DFT results

Rb3NbO4 [Imm2] | LDA | directionally averaged hole effective mass (harmonic mean): 3.006 m0
MgZn2Cl6 [C2/m] | HSE06+D3(BJ) | max. Γ phonon freq. (computed cell): 341.4 cm-1
Nb6C2ON3 [Cm], -1.2% biaxial strain in the (001) plane | r2SCAN | density of states N(E) averaged over approximately EF ± 0.4 eV: 0.146 states/eV per atom | strain-induced change in total energy: 5.933 meV per atom | half-trace of the in-plane stress tensor (compression negative): -6.921 GPa
LaAlTe2 [Pm], -3.6% uniaxial strain along [001] | r2SCAN (remark: without LO-TO splitting) | highest Γ-point phonon frequency: 292 cm-1
Sr2PdH4 [I4/mmm] | HSE06 | theoretical lowest direct bandgap: 1.902 eV
Cs2K3NaH4Cl2 [C2] | r2SCAN | static relative permittivity: 5.6
BAl6N6As [R3m] | PET-OMAD-S (machine-learned potential) (remark: without LO-TO splitting) | highest Γ-point phonon frequency: 1097 cm-1
BS [Fmm2] | HSE06+D3 | theoretical lowest direct bandgap: 4.280 eV
ScSb3Se4Te2 [Pm] | r2SCAN+D3(BJ) | atomic volume: 28.3 Å³ per atom
Sn3Ge2SiN8 [R3m], at 3 GPa | r2SCAN (remark: without LO-TO splitting) | highest Γ-point phonon frequency: 820 cm-1
Sc3In3Ga2N8 [P2/m] | GAM | mean clamped-ion dielectric constant: 9.467 | n∞ (orientational average): 3.077
Rh4Sn3Pb5 [P-43m] | PBEsol | atomic volume: 22.8 Å³ per atom
WTaAl6 [C2/m] | PET-OMAD-S (machine-learned potential) | formation energy per atom: -0.22 eV/atom
Ru2Rh2Co [Immm] | HSE06 (remark: doubtful) | formation energy per atom: 0.04 eV/atom
Ti2Rh2BiAs [P-4m2] | PBEsol | C13: 124.2 GPa | C33: 214.3 GPa | C44: 54.96 GPa | ν_VRH: 0.349 | aggregate compressional wave velocity VP: 4.991 km/s | transverse wave speed cT in a polycrystalline solid: 2.405 km/s
ScGe2SbTe5 [Cm] | PBEsol | frequency of the lowest Γ-point optical mode (negative values denote imaginary frequencies): 11.49 cm-1
Nb3C2 [R-3c] | PBEsol | density of states N(E) averaged over approximately EF ± 0.2 eV: 0.529 states/eV per atom | polycrystalline shear modulus in the Voigt-Reuss-Hill approximation: 138.1 GPa | Hill Young's modulus EH: 354.4 GPa | C11: 448.0 GPa | C12: 178.0 GPa | C13: 188.6 GPa
zincblende CdSe [F-43m] | r2SCAN | atomic volume: 28.8 Å³ per atom; vs observed: CdSe (P63mc): volume = 28.05 Å³/atom (diffraction)
CdAl4P4Te [R3m], +1% uniaxial strain along [11-20] | SevenNet-0 (machine-learned potential) | frequency of the lowest Γ-point optical mode (negative values denote imaginary frequencies): 30.66 cm-1
MgScHf [P4/nmm] | r2SCAN-L | density of states N(E) averaged over approximately EF ± 0.2 eV: 0.944 states/eV per atom
NiPt5Co2 [I4/mmm] | PBEsol | density of states N(E) averaged over approximately EF ± 0.4 eV: 1.300 states/eV per atom | spin polarization near the Fermi level: -52.60 % | polycrystalline shear modulus in the Voigt-Reuss-Hill approximation: 119.4 GPa | Hill Young's modulus EH: 310.5 GPa | max. Γ phonon freq. (computed cell): 239.8 cm-1 | max. atomic spin moment ms: 1.903 Bohr magnetons
Sr2Sb2O7 weberite, -2.4% biaxial strain in the (001) plane | r2SCAN+D4 | mean clamped-ion dielectric constant: 3.636 | n∞ (orientational average): 1.907
Y3ScC2S2 [P3m1] | TPSS | density of states N(E) averaged over approximately EF ± 0.2 eV: 0.041 states/eV per atom
MgPd3Cu2 [P-3m1] | r2SCAN | theoretical Eg: 0.00 eV
SrSiF6 [Fm-3m] | r2SCAN | frequency of the lowest Γ-point optical mode (negative values denote imaginary frequencies): -29.30 cm-1 | mean clamped-ion dielectric constant: 1.740 | n∞ (orientational average): 1.319 | optical anisotropy Δn (ne − no): 0.000
Ru6ZnSi [P4/mmm] | PBEsol (remark: without LO-TO splitting) | highest Γ-point phonon frequency: 274 cm-1
MoP2 [Cmc2_1], -2% biaxial strain in the (100) plane | r2SCAN | theoretical Eg: 0.00 eV; vs observed: unstrained MoP2 (orthorhombic Cmc21): band gap = 0 eV (metallic, no gap)
CaO3 [Aea2], +1% biaxial strain in the (001) plane | HSE06+BSE | binding energy Eb of the lowest-energy direct exciton: 2.367 eV
ZrTi2MoGe2 [P4mm] | HSE06 | theoretical Eg: 0.00 eV
Ag2SnS2Te [Cmc21] | mBJ | directionally averaged hole effective mass (harmonic mean): 0.389 m0
Ta4SnC2P [P-6m2] | HSEsol | atomic volume: 14.2 Å³ per atom
KNa2VO8 [I-42m] | PBEsol | conduction-band effective mass: 2.43 m0